Computed values

Within HSE06@PBE, Cs2Pb2Br5Cl [I4/mmm] is found to have a calculated E_gap of 2.19 eV.
Within optB86b-vdW, a nanosheet of HfZrS2Se2 [C2/m, no. 12] (2 ML) is found to have a calculated E_gap of 0.37 eV.
A nanosheet of NbSe2 [P63/mmc, no. 194] (2 ML) was studied in vdW-DF-C09, where its calculated E_gap equals 0.00 eV. As measured, bulk NbSe2 (2H, P63/mmc) has a band gap of 0 eV (a metal, no gap).
ferroelectric orthorhombic ZrO2 was studied in HSE06@PBE, where its calculated E_gap equals 5.82 eV. Experimentally, ZrO2 (P21/c) has a band gap of 5.5 eV.
Within BLYP, the MgCdZnO3 (100) surface [P21/m, no. 11] (11.0 Å thin film) is found to have a calculated E_gap of 0.00 eV.
Within HSEsol, a nanosheet of ordered SnSe0.5S1.5 [P-3m1, no. 164] (3 ML) is found to have a calculated E_gap of 1.86 eV.
the NaC (110) surface [I41/acd, no. 142] (12.0 Å thin film) was studied in DFT-PBE, where its calculated E_gap equals 3.23 eV.
The (001) surface of rock-salt CsBr [Fm-3m] (3.6 Å film) was studied in DFT-HSE06, where its calculated E_gap equals 5.09 eV. Experimentally, bulk CsBr (Pm-3m) has a band gap of 7.3 eV.
HfZrTi2O8 [Cm, no. 8] was studied in GW (G0W0 from PBE), where its calculated E_gap equals 4.39 eV.
Within DFT-PBEsol, SrCdSi3 [I4mm, no. 107] is found to have a calculated E_gap of 0.00 eV.
A nanosheet of MgZnBrCl3 was studied in HSE03, where its calculated E_gap equals 5.36 eV.
Within SCAN, HfSnSe2Te2 [Pm, no. 6] is found to have a calculated E_gap of 0.00 eV.
Within DFT-PBEsol, the ordered Zr0.5Ti0.5O2 (001) surface [P2/c, no. 13] (10.2 Å thin film) is found to have a calculated E_gap of 2.32 eV. In the lab, bulk Zr0.5Ti0.5O2 (alloy, Pbcn) shows a band gap of 3.65 eV (diffuse reflectance at room temperature).
Sr2MgB2O6 [C2/m, no. 12] was studied in DFT-PBE, where its calculated E_gap equals 4.59 eV. In experiments on Sr2MgB2O6 (C2/m), the optical gap is 7.21 eV (single crystal, UV cut-off edge in transmission).
Within DFT-HSE06, the zincblende Si0.5Ge0.5 (110) surface [F-43m, no. 216] (H-terminated 6.0 Å slab) is found to have a calculated E_gap of 2.29 eV. As measured, Si0.5Ge0.5 (alloy, amorphous) has an optical gap of 1.45 eV (film, hydrogenated a-Si,Ge:H, about 50 at.% Ge, glow discharge, Tauc plot).
ordered Cs0.5Na0.5F [R-3m, no. 166] was studied in DFT-PBEsol, where its calculated E_gap equals 5.64 eV.
Within DFT-HSE06, a sheet of BiSbTeSe2 is found to have a calculated E_gap of 0.99 eV.
Within DFT-r2SCAN, RuPdGe2 [Pmn21, no. 31] is found to have a calculated E_gap of 0.00 eV.
Within HSEsol, ordered MoSe0.5Te1.5 [P21/m, no. 11] is found to have a calculated E_gap of 1.10 eV.
Ta4Nb4C5P3 [Cm, no. 8] was studied in LAK, where its calculated E_gap equals 0.00 eV.
the K2Sb2HfS6 (10-10) surface [P-3, no. 147] (17.6 Å thin film) was studied in B3LYP+D3(BJ), where its calculated E_gap equals 2.70 eV.
Within HSEsol, a nanosheet of Zr2TiSnS8 is found to have a calculated E_gap of 1.42 eV.
the ordered NbAs0.5P0.5 (010) surface [Imm2, no. 44] (3.4 Å thin film) was studied in DFT-PBEsol (remark: doubtful: the gap is so narrow that the bands may be crossed or inverted), where its calculated E_gap equals 0.06 eV.
Within DFT-r2SCAN, Al5InN6 [C2/m] is found to have a calculated E_gap of 4.11 eV.